crystal & symmetry & case & functional & remark & result & measured \\
\hline
Al5Bi3Se3 & Pmm2 & - & MS1 & - & formation energy -0.35 eV/atom & - \\
Sn3Si5GeC3 & Cm & - & HSE03 & - & energy of mixing from SnGe2C and SnSi2C in the R3m structure 18.77 meV/atom & - \\
PtCu4 & I4/m & - & r2SCAN+SOC & - & density of states within about 0.2 eV of the Fermi level 0.330 states/eV per atom & - \\
L10 MnPd & P4/mmm & - & HSE06 & - & net magnetic moment 0.00 μB/atom & - \\
Pd5Zn & Cmmm & - & PET-OMat-S (machine-learned potential) & - & volume 15.1 Å³/atom & - \\
K2CdZnP2 & P-6m2 & - & PBEsol & - & elastic constant C33 40.25 GPa; elastic constant C44 15.91 GPa; Poisson's ratio (Hill average) 0.230; longitudinal speed of sound in a polycrystal 4.473 km/s; transverse speed of sound in a polycrystal 2.648 km/s; elastic Debye temperature 296.1 K & - \\
SnGe2Te3 & Cm & - & PET-OMat-S (machine-learned potential) & - & formation energy -0.16 eV/atom & - \\
Cs2MoF5 & P4/mmm & - & r2SCAN & not the ground state & volume 23.0 Å³/atom & - \\
Mn2CoIn & P4mm & - & MACE-MPA-0 (machine-learned potential) & - & bulk modulus 82 GPa & - \\
LaPtAs & P6_3/mmc & - & HSE06 & - & calculated band gap 0.00 eV & - \\
CdHg4S4Se & R3m & - & Stillinger-Weber (force field) & - & volume 25.6 Å³/atom & - \\
YWN3 & R3c & - & r2SCAN & without LO-TO splitting & highest zone-center phonon frequency 984 cm-1 & - \\
ordered Ta0.5Nb0.5Al3 & P4/mmm & - & BEEF-vdW & - & volume 16.9 Å³/atom & - \\
ZnMoPt6 & P4/mmm & - & r2SCAN & - & resistivity from phonons at 300 K (in the basal plane) 25.08 μΩ cm; resistivity from phonons at 300 K (along c) 61.51 μΩ cm; electron-phonon coupling constant λ 0.307; electrons' mean free path at 300 K 5.739 nm & - \\
SrRhZn & Imma & - & HSE06 & - & calculated band gap 0.00 eV & - \\
In5PAs2Sb2 & Imm2 & - & HSE06 & - & calculated smallest direct gap 0.295 eV & - \\
TiNbZn2 & P4/mmm & - & r2SCAN & - & resistivity from phonons at 300 K (in the basal plane) 15.90 μΩ cm; resistivity from phonons at 300 K (along c) 28.26 μΩ cm; electron-phonon coupling constant λ 0.387; electrons' mean free path at 300 K 6.871 nm & - \\
Ta4C2PS & P-6m2 & - & PBEsol & - & volume 13.3 Å³/atom & - \\
In3Ga4SbAs6 & Cm & - & N12 & - & volume 25.6 Å³/atom & - \\
Sn2Si3C3 & Pm & +0.5% biaxial strain in the (100) plane & HSE06 & - & density of states within about 0.2 eV of the Fermi level 0.157 states/eV per atom; energy relative to the unstrained cell 0.492 meV/atom; mean in-plane stress, positive in tension 1.111 GPa & - \\
TiNb2Si2 & P4/mbm & - & PET-MAD-S 1.6 (machine-learned potential) & - & elastic constant C44 113.0 GPa; Poisson's ratio (Hill average) 0.216; longitudinal speed of sound in a polycrystal 7.067 km/s; transverse speed of sound in a polycrystal 4.253 km/s; elastic Debye temperature 560.5 K & - \\
SrZnAsH & P3m1 & - & MACE-MPA-0+D3(BJ) (machine-learned potential) & - & volume 17.9 Å³/atom & - \\
Li4ZnN2 & R-3m & - & r2SCAN & - & mean lattice thermal conductivity at 300 K 6.672 W/(m K); lattice thermal conductivity across the c axis at 300 K 5.703 W/(m K); lattice thermal conductivity along the c axis at 300 K 8.610 W/(m K); mean lattice thermal conductivity at 300 K with a single isotope of each element 6.852 W/(m K) & - \\
YNiO3 (yttrium nickelate) & R-3c & - & PBEsol & - & density 6.395 g/cm³; mean distance to the nearest neighbour 1.971 Å; lattice constant a 5.356 Å; lattice constant c 12.27 Å; mean distance from the Y site to its 9 nearest neighbours 2.477 Å & - \\
orthorhombic lanthanum gallium oxide & Pnma & -1.5% biaxial strain in the (001) plane & PBEsol & - & calculated band gap 3.74 eV & unstrained LaGaO3 (Pnma): band gap = 4.4 eV \\
cubic tin(IV) oxide & Pa-3 & +0.75% shear strain between [110] and [001] & HISS & - & calculated band gap 4.08 eV & unstrained SnO2 (rutile, P42/mnm): band gap = 3.8 eV (powder, UV-vis-NIR diffuse reflectance) \\
Mg2Cd2SSe3 & P3m1 & -1% biaxial strain in the (11-20) plane & WC & - & calculated smallest direct gap 1.193 eV & - \\
MgAgI3 & R-3 & - & PBEsol & - & volume 33.3 Å³/atom & - \\
Sr6Te2S3Se & C2 & - & r2SCAN & - & density 4.207 g/cm³; mean distance to the nearest neighbour 3.054 Å; lattice constant a 7.742 Å; lattice constant b 13.41 Å; lattice constant c 7.697 Å; β of the conventional cell 109.1 ° & - \\
ordered Cd0.5Hg0.5S & I-42d & - & r2SCAN & - & shear modulus (Hill average) 15.84 GPa; Young's modulus (Hill average) 43.65 GPa; elastic constant C11 70.59 GPa; elastic constant C12 53.88 GPa; elastic constant C13 54.11 GPa & - \\
FrMnBr3 & P6_3/mmc & - & r2SCAN+rVV10 & not the ground state & net magnetic moment 1.00 μB/atom & - \\
Mg2GeO4 & Imma & +2% uniaxial strain along [001] & PET-OMat-S (machine-learned potential) & without LO-TO splitting & highest zone-center phonon frequency 746 cm-1 & unstrained Mg2GeO4 (Fd-3m): highest zone-centre phonon = 777 cm⁻¹ (powder, Raman) \\